V5Se4 (I4/m) by r2SCAN → volume 15.9 Å³ per atom
Ca₅Bi₂O₂ (P4/mmm), +2.4% biaxial strain parallel to (001) by SOGGA11 → volume 26.7 Å³ per atom
Sr2PtCoSi2 (P-4m2), +0.8% biaxial strain in the (001) plane by OFR2 → volume 23.2 Å³ per atom
Rb₄SiO₄ (rubidium orthosilicate) (P-1), ε_[100] = -3%, uniaxial by PBEsol → volume 19.6 Å³ per atom
HfMo2Se8 (P-3m1) by r2SCAN+D3(BJ) → volume 28.3 Å³ per atom
PdPtSi2 (P4mm), -1% uniaxial strain along [100] by SOGGA → volume 13.9 Å³ per atom
MgCd5S6 (C222) by HSE06 → volume 25.0 Å³ per atom
Sr₂Mg₂ZnCu₃Si₄ (Cm) by vdW-DF3-opt1 → volume 18.2 Å³ per atom
Au₂CdGeSe₃Te (Cm) by PBEsol → volume 26.6 Å³ per atom
W₄Ru₃Ir (Fmm2) by PET-OMat-S (machine-learned potential) → volume 15.1 Å³ per atom
Cl (chlorine) (Pbca), at a pressure of 8 GPa by r2SCAN+D3(BJ) → volume 19.9 Å³ per atom; vs experiment: Cl (Cmce) at ambient pressure: volume 28.86 Å³/atom (113 K, diffraction)
TiAlO₃ (Pnma), ε_[010] = +3%, uniaxial by PBEsol → volume 9.1 Å³ per atom
Bi2WO6 (Aea2), -3% biaxial strain in the (001) plane by r2SCAN → volume 13.3 Å³ per atom; vs experiment: unstrained Bi2WO6 (Pca21): volume 13.53 Å³/atom (296 K, diffraction)
Au₂Pb₃ (P6₃/mmc), -0.5% biaxial strain parallel to (0001) by HSE06 → volume 27.0 Å³ per atom
YC (yttrium monocarbide) (F-43m) by r2SCAN+SOC → volume 20.2 Å³ per atom
MnCu₂ (Cmcm) by r2SCAN → volume 12.6 Å³ per atom